{"compound": "Ni3Au3Sn2", "space_group": "Pm", "method": "PET-OMat-S (machine-learned potential)", "formation energy [eV per atom]": 0.0}
{"compound": "Ba2GdHg10Zn", "space_group": "Immm", "method": "PBE+U", "magnetic moment [μB per atom]": 0.0}
{"compound": "TaS2", "system": "sheet", "method": "DFT-r2SCAN", "remark": "without LO-TO splitting", "highest zone-center phonon [cm⁻¹]": 398}
{"compound": "FeTaO4", "space_group": "Cmm2", "method": "DFT-HSE06", "remark": "not the ground state", "magnetic moment [μB per atom]": 0.8}
{"compound": "SnGeBi4Te8", "system": "ultrathin sheet", "method": "DFT-PBEsol", "electron effective mass [electron masses]": 0.10}
{"compound": "AlB2-type VB2", "space_group": "P6/mmm", "method": "DFT-PBEsol", "volume [Å³ per atom]": 8, "measured": "volume 7.82 Å³/atom (diffraction)"}
{"compound": "Ca2Cs2Cl5Br", "space_group": "Cmmm, #65", "method": "PET-OMAD-S (machine-learned potential)", "formation energy [eV per atom]": -2.3}
{"compound": "Mo4Ti", "space_group": "Fmmm, #69", "method": "PET-MAD-S 1.6 (machine-learned potential)", "volume [Å³ per atom]": 16}
{"compound": "SnNb3", "space_group": "Pm-3m, #221", "system": "[001], [110] shear strain component = +3.6%", "method": "DFT-PBEsol", "mean distance to the nearest neighbour [Å]": 2.913, "shortest distance from Sn to its first shell of neighbours [Å]": 2.913, "longest distance from Sn to its first shell of neighbours [Å]": 2.988}
{"compound": "2H-CuScO2", "space_group": "P63/mmc, #194", "system": "+1.6% (0001) biaxial strain", "method": "DFT-PBEsol", "calculated smallest direct gap [eV]": 2.360, "measured": "unstrained CuScO2 (3-layer polytype, R-3m): optical gap 3.88 eV (powder, UV-vis absorption spectra)"}
{"compound": "ordered GaP0.5Sb0.5", "space_group": "R3m, #160", "method": "DFT-PBE", "remark": "doubtful", "density of states within about 0.2 eV of the Fermi level [states/eV per atom]": 0.048}
{"compound": "Rb2Te", "space_group": "Fm-3m, #225", "system": "with the lattice vectors of K2Te", "method": "DFT (LDA)", "Poisson's ratio (Hill average)": 0.424, "longitudinal speed of sound in a polycrystal [km/s]": 2.808, "transverse speed of sound in a polycrystal [km/s]": 1.021, "elastic Debye temperature [K]": 99.55}
{"compound": "AlGaIn2S6", "space_group": "P-6m2, #187", "method": "SevenNet-0 (machine-learned potential)", "remark": "without LO-TO splitting", "highest zone-center phonon [cm⁻¹]": 384}
{"compound": "Cd3HgS2Se2", "space_group": "Pmm2", "method": "PBE+D3(BJ)", "remark": "without LO-TO splitting", "highest zone-center phonon [cm⁻¹]": 269}
{"compound": "ordered AlSb0.25As0.75", "space_group": "P-43m, #215", "method": "GFN1-xTB (tight binding)", "volume [Å³ per atom]": 23}
{"compound": "ordered Hf0.5Zr0.5O2", "space_group": "Pc, #7", "method": "DFT-PBE", "volume [Å³ per atom]": 12}
{"compound": "Y3ScCu4", "space_group": "Im-3m", "system": "-3% biaxial strain in the (001) plane", "method": "DFT-PBE", "volume [Å³ per atom]": 20}
{"compound": "Ge3C5", "space_group": "Cm, #8", "system": "pressure: 1.5 GPa", "method": "rev-vdW-DF2", "longest distance from C to its first shell of neighbours [Å]": 1.766, "change in volume [%]": -2.855}
{"compound": "CaKCO3F", "space_group": "P-6m2, #187", "system": "+2% (0001) biaxial strain", "method": "DFT-PBE", "energy relative to the unstrained cell [meV/atom]": 3.265, "mean in-plane stress, positive in tension [GPa]": 1.994}
{"compound": "cubic ZrPbO3", "space_group": "Pm-3m, #221", "method": "MS2", "hole mass (harmonic mean over directions) [m_e]": 0.453}
{"compound": "PbZnS2", "space_group": "Cm", "method": "vdW-DF-cx", "volume [Å³ per atom]": 24}
{"compound": "Al3Cu4", "space_group": "C2/m, #12", "method": "DFT-r2SCAN", "shortest distance from Cu to its first shell of neighbours [Å]": 2.503, "longest distance from Cu to its first shell of neighbours [Å]": 2.740}
{"compound": "hcp Ti", "method": "DFT (LDA)", "density of states within about 0.2 eV of the Fermi level [states/eV per atom]": 1.060, "mean Fermi velocity [10⁵ m/s]": 2.563}
{"compound": "SnMn3O", "space_group": "P-4m2, #115", "method": "DFT-PBE", "density [g/cm³]": 6.819, "mean distance to the nearest neighbour [Å]": 2.230, "lattice constant a [Å]": 4.036, "lattice constant c [Å]": 4.479, "mean distance from the O site to its 6 nearest neighbours [Å]": 2.093}